Formula; Space group; System; Method; Result; observed
rutile VO2; P42/mnm; -; r2SCAN+U; bulk modulus 230 GPa; VO2 (monoclinic M1, P21/c): bulk modulus 194 GPa (single crystal, 300 K, single-crystal XRD equation of state)
CdHgO2; R-3m, #166; -; r2SCAN+rVV10; relative energy of the chalcopyrite form 165 meV per atom; -
Zr2O; Amm2, #38; without spin polarization; r²SCAN; volume 16.6 Å³ per atom; -
Y2Ba2S5; Pmc2_1, #26; -; r²SCAN; calculated band gap 1.95 eV; -